Computed values

Q: What does GGA-PBEsol give for Al3Ni2Ta [P4/mmm]?
A: The V/N is 13.2 Å³ per atom.

Task: estimate the TM result for Ir3RuSr8 [Pm-3m] (uniaxially strained by +2% along [111], zero transverse strain) (remark: doubtful: the average over energy may be far from the value at the Fermi level itself, and can even change the other way).
Answer: average DOS within approximately ±0.4 eV of the Fermi level 0.784 states/eV per atom

Q: What does HSE give for LiCuGa2Se4 [I-42m] (+1% uniaxial strain along [100])?
A: The theoretical energy gap is 1.57 eV.

Task: estimate the GFN1-xTB (tight binding) result for SnSi5 [P2/m].
Answer: G_VRH 36.94 GPa, E_VRH 95.63 GPa, Poisson's ratio (Voigt–Reuss–Hill average) 0.294, Vickers hardness (empirical model) 5.578 GPa, isotropic aggregate V_P 6.425 km/s and transverse wave speed c_T in a polycrystalline solid 3.468 km/s

Q: What does HSE give for Sc2S3 [R-3c] (+0.8% biaxial strain in the (11-20) plane)?
A: The theoretical minimum direct energy gap is 2.816 eV.
In the lab, unstrained Sc2S3 (Fddd) shows a band gap of 2.53 eV (powder, diffuse reflection spectroscopy).

Task: estimate the PET-OMAD-S (machine-learned potential) result for Al4PSb3 [R3m].
Answer: lowest zone-center optical phonon frequency (negative if imaginary) 40.54 cm-1

Task: estimate the GGA-PBEsol result for In4TiZr3Sc4 [C2/m].
Answer: bulk modulus 88 GPa

Q: What does r²SCAN give for PbSc2RuO6 [R3] (remark: doubtful: two programs disagree under PBEsol)?
A: The maximum spin magnetic moment on a single atom is 1.275 μ_B.